First-principles data

Formula	Space group	System	Functional	Remark	Result	lab value
LaO4Ta	#13	+0.5% uniaxial strain along [001]	WC	-	volume 13.6 Å³ per atom	unstrained LaO4Ta (Cmc21): volume = 13.63 Å³/atom (diffraction)
ZB InP	-	-	HSE06@PBE	-	computed band gap 1.06 eV	band gap = 1.35 eV (sphalerite, at Γ)
CGeSi2	#115	-	DFT-PBE	-	density of states within about 0.2 eV of the Fermi level 0.195 states/eV per atom; mean Fermi velocity 4.798 10⁵ m/s	-
Bi2Ni3Sn2	#12	+3% biaxial strain in the (001) plane	DFT-r2SCAN	-	density of states within about 0.2 eV of the Fermi level 0.464 states/eV per atom; energy relative to the unstrained cell 13.74 meV/atom; mean in-plane stress, positive in tension 3.728 GPa	-
CdCl2	#58	-	DFT-PBEsol	-	volume 24.3 Å³ per atom	CdCl2 (R-3m): volume = 24.94 Å³/atom (diffraction)
CoIr	#166	-	DFT-PBEsol	not the ground state	density 16.80 g/cm³; mean distance to the nearest neighbour 2.566 Å; lattice constant a 2.633 Å; lattice constant c 12.40 Å; mean distance from the Ir site to its 12 nearest neighbours 2.600 Å	-
ordered TiS1.5Se0.5	#156	-	rev-vdW-DF2	-	density of states within about 0.2 eV of the Fermi level 0.214 states/eV per atom	-
cubic perovskite KNbO3	-	-	HSE06@PBE	-	computed band gap 3.42 eV	-
Mg4N4V	#215	-1.2% biaxial strain in the (001) plane	DFT-PBEsol	-	density 3.164 g/cm³; mean distance to the nearest neighbour 2.032 Å; shortest distance from N to its first shell of neighbours 1.982 Å; longest distance from N to its first shell of neighbours 2.132 Å; strain normal to the (001) plane 0.736 %	-
CGeSn2	#160	-	DFT (LDA)	-	volume 21.3 Å³ per atom	-
In2SeS	-	sheet, +2.4% biaxial strain in its plane	DFT-PBE	-	computed band gap 1.24 eV	-
Cs2SnPbCl3Br3	Pm	at 3 GPa	HSE06@PBE	-	computed smallest direct gap 1.546 eV	-
Br2In2P2Zn	#160	-	rVV10	-	volume 28.6 Å³ per atom	-
Sc4InN5	R-3m	-	LAK	doubtful: it includes the strain energy of another functional's geometry	energy of formation -1.66 eV per atom	-
cubic Br3CsPb	#221	-	PBEsol+D3(BJ)	-	hole mass (harmonic mean over directions) 0.146 m_e	Br3CsPb (Pnma): hole mass = 0.24 m_e (single crystal, angle-resolved photoelectron spectroscopy)
skutterudite RhSb3	-	+1.2% biaxial strain in the (001) plane	DFT (LDA)	-	volume 24.8 Å³ per atom	unstrained RhSb3 (Im-3): volume = 24.59 Å³/atom (diffraction)
CGe2Si	#187	at 1.5 GPa	rev-vdW-DF2	-	lowest optical phonon at the zone centre (negative if imaginary) -208.2 cm⁻¹	-
AuIn2	#160	+1.5% uniaxial strain along [0001]	PET-OMAD-S (machine-learned potential)	-	energy relative to the unstrained cell 0.967 meV/atom; uniaxial stress, positive in tension 1.048 GPa	-
MoReS4	-	sheet	DFT-PBE	-	lattice constant a 3.136 Å; lattice constant b 5.558 Å; mean distance to the nearest neighbour 2.396 Å; height between the outermost atoms 3.277 Å	-
AgZn	Pm-3m	on the lattice of CuZn	DFT (LDA)	-	elastic constant C44 195.0 GPa; Poisson's ratio (Hill average) 0.393	-
MnOSZn	#156	-2.25% uniaxial strain along [0001]	HSE03	-	net moment 1.25 μB per atom	-
ordered Mg0.25Cd0.5Zn0.25S	#156	on the lattice of MgCd2ZnSe4	HSE06@PBE	-	computed smallest direct gap 2.238 eV	-
CaO8PbPt3	#160	+1.5% uniaxial strain along [11-20]	DFT (LDA)	-	volume 13.5 Å³ per atom	-
ordered Ta0.5Nb0.5N	#187	+4.5% uniaxial strain along [11-20]	DFT (LDA)	-	lattice constant c 5.667 Å; density 11.65 g/cm³; mean distance to the nearest neighbour 2.191 Å; shortest distance from Nb to its first shell of neighbours 2.199 Å; longest distance from Nb to its first shell of neighbours 2.240 Å; mean transverse strain -0.996 %	-